Simulation summary

[hybrid DFT (HSE06)] orthorhombic BaAuO₂ (Cmmm) (remark: doubtful): computed direct band gap = 0.486 eV
[HSE06+D3(BJ)] monoclinic HfPt₂Se₆ (C2/m): computed direct band gap = 1.609 eV, median optical transition energy = 3.711 eV
[hybrid DFT (HSE06)] orthorhombic TiSnTe₄ (Cmc2₁): computed direct band gap = 0.685 eV
[AM05] rhombohedral CsS₃Cl (R3m): computed direct band gap = 1.547 eV
[DD-r2SCANH] monoclinic C₃H₉ISn (P2₁/m), at p = 1.5 GPa: computed direct band gap = 6.194 eV
[DD-r2SCANH] F (P21/c): computed direct band gap = 11.47 eV
[mBJ] SrCaSn2O6 (P4/mmm): computed direct band gap = 3.188 eV
[hybrid DFT (HSE06)] orthorhombic C₃Si (Pmma): computed direct band gap = 1.836 eV
[DFT (PBEsol)] rhombohedral Mg₂Hg₃Zn₂Te₇ (R3m), under biaxial strain of -1.5% in the (10-10) plane (remark: doubtful: the gap is so narrow that the bands may be crossed or inverted): computed direct band gap = 0.109 eV
[BLYP] orthorhombic Ag₂PtI₃Br (Amm2) (remark: doubtful: the gap is so narrow that the bands may be crossed or inverted): computed direct band gap = 0.453 eV
[MS1] CrVO4-type gallium phosphate, using the AlPO₄ cell parameters: computed direct band gap = 4.570 eV [experiment: unstrained GaPO4 (P3121): band gap = 7.1 eV]
[hybrid DFT (HSE06)] trigonal Ca₃Al₃Sn₂SbO₁₄ (P321): computed direct band gap = 4.478 eV
[vdW-DF-C09] C5H5Br2N (Pca21), at 3 GPa (remark: doubtful: it relaxed to a cell whose proportions differ from the given one's by over 8%): computed direct band gap = 1.793 eV
[DFT (r2SCAN)] SrInAlSe4 (P4/nbm), on the lattice of SrGaAlSe4: computed direct band gap = 2.561 eV
[hybrid DFT (HSE06)] rhombohedral Zr₃Ge₂SiN₈ (R3m) (remark: doubtful): computed direct band gap = 0.697 eV
[DFT (PBEsol)] rhombohedral AlGa₃O₆ (R3), under biaxial strain of +3% in the (0001) plane, other dimensions fixed: computed direct band gap = 2.758 eV [experiment: Al0.5Ga1.5O3 (alloy, monoclinic beta, C2/m): band gap = 5.15 eV (film, XPS energy loss onset)]
[hybrid DFT (HSE06)] Zn2SiO4 (I-42d), at 2.5 GPa: computed direct band gap = 4.817 eV [experiment: Zn2SiO4 (willemite, R-3) at ambient pressure: band gap = 5.4 eV]
[PBEsol+D3(BJ)] rhombohedral KLi₂LaBr₆ (R3): computed direct band gap = 3.869 eV
[hybrid DFT (HSE06)] SrLaAgSe3 (C2/m), +1.5% biaxial strain in the (010) plane, other dimensions held: computed direct band gap = 1.816 eV, E_strain = 3.963 meV atom⁻¹, mean in-plane stress σ∥ (positive = tensile) = 1.455 GPa
[r2SCANh] Hf2ZrSnS8 (P1), at 0.5 GPa: computed direct band gap = 1.666 eV
[HSE06+D3] rhombohedral yttrium oxybromide (YOBr) (R-3m), using the YOCl cell parameters: computed direct band gap = 5.524 eV, polycrystalline shear modulus in the Voigt-Reuss-Hill approximation = 31.25 GPa, aggregate Young's modulus Y (VRH) = 81.50 GPa, c11 = 147.3 GPa, c12 = 58.50 GPa, c13 = 35.68 GPa
[HISS] tetragonal BaCaPb (P4/nmm): computed direct band gap = 0.782 eV, mh* (harmonic average over directions) = 0.438 m0, polycrystalline shear modulus in the Voigt-Reuss-Hill approximation = 17.24 GPa, aggregate Young's modulus Y (VRH) = 42.55 GPa, c11 = 54.86 GPa, c12 = 5.20 GPa
[B1WC] rhombohedral CaLa₂ZrO₆ (R3), using the CaY₂ZrO₆ cell parameters: computed direct band gap = 6.107 eV
[hybrid DFT (HSE06)] Bi2O3 (P-421c), +0.5% uniaxial strain along [110]: computed direct band gap = 2.828 eV, E_strain = 0.017 meV atom⁻¹, uniaxial normal stress (compression negative) = 0.358 GPa [experiment: unstrained Bi2O3 (β, tetragonal, P-421c): band gap = 2.58 eV]
[AM05] rhombohedral Cd₅Se₄Te (R3m) (remark: doubtful: the gap is so narrow that the bands may be crossed or inverted): computed direct band gap = 0.104 eV [experiment: CdSe0.8Te0.2 (alloy, P63mc): band gap = 1.56 eV (film, optical absorption)]
[HSE06@PBE] tetragonal LiAg₂PS₄ (I-42m): computed direct band gap = 2.947 eV
[DFT (r2SCAN)] monoclinic AlInB₈P₆Sb₄ (Pm), [010] axis strained uniaxially by +2%: computed direct band gap = 0.474 eV
[TPSSh] triclinic C₄H₅F₃O₃ (P-1), at p = 6 GPa: computed direct band gap = 6.158 eV
[DFT (PBEsol)] tetragonal PbAg₂S₂ (I4₁/amd): computed direct band gap = 0.894 eV
[HSE06+D3(BJ)] monoclinic SnPt₄S₁₀ (C2/m): computed direct band gap = 1.839 eV
[GW (G0W0@PBEsol)] hexagonal tungsten(VI) oxide (P6/mmm), [1-100], [0001] shear strain component = +2.25%: computed direct band gap = 2.148 eV [experiment: unstrained WO3 (P21/c): smallest direct gap = 3.5 eV (direct optical gap, photoelectrochemical)]
[HISS] CH7P7O4 (Pc), +2% biaxial strain in the (100) plane: computed direct band gap = 2.516 eV, mh* (harmonic average over directions) = 1.702 m0